LiLa2ReO6 [P21/c] / r2SCAN+rVV10 / V/N: 12 Å³/atom
Ni15Ti4O24 [Cm] / r²SCAN / calculated Eg: 0.8 eV
BeSiAsP [Cc] / HSE06 / calculated Eg: 1.7 eV
LaCoGe2 [Cmcm] / r²SCAN / formation energy: -0.7 eV/atom
Ba4In2Te2Se5 [P4/mbm] / r2SCAN+rVV10 / net spin moment: 0.0 Bohr magnetons per atom
Cu4MnTe4 [P-3m1] / r²SCAN (remark: the magnetic order is undecided) / net spin moment: 0.0 Bohr magnetons per atom
magnesium boronitride [P6_3/mmc] / derived from HSE06, and from the study of doping limits (r2SCAN, against HSE06's band edges) / energy span from the hole-doping limit to the electron-doping limit: 2.85 eV
TaBe8Sn3Si4As16 [I-4] / r²SCAN (remark: the magnetic order is undecided) / net spin moment: 0.0 Bohr magnetons per atom
TiRh3Zn2 [Cmmm] / r²SCAN / average formation energy E_f for a vacancy set: 1.87 eV
Sr2ZnMoO6 [P2_1/c] / a search for surface states (r2SCAN) (remark: may differ on a face or cut of like energy) / calculated band gap of the surface at the semilocal level: 2.13 eV
Ti2Mn4Al3 [P-3m1], (10-13) face / r²SCAN / surface energy γ: 1.7 J m-2
NdPt3Ga2 [P6/mmm], (20-21) face / r²SCAN / surface energy γ: 1.3 J m-2
Ba6SrZr(BO3)6 [R-3] / r2SCAN+rVV10 / incompressibility: 76 GPa
CdCr2SeS3 [Imm2] / r2SCAN+rVV10 / V/N: 20 Å³/atom
VAl [Cmmm] / r²SCAN / shear elastic modulus: 82 GPa / Young's modulus E: 198 GPa
scheelite-type CaZnF4 / r2SCAN+rVV10 / V/N: 12 Å³/atom [measured: volume = 13.00 Å³/atom (diffraction)]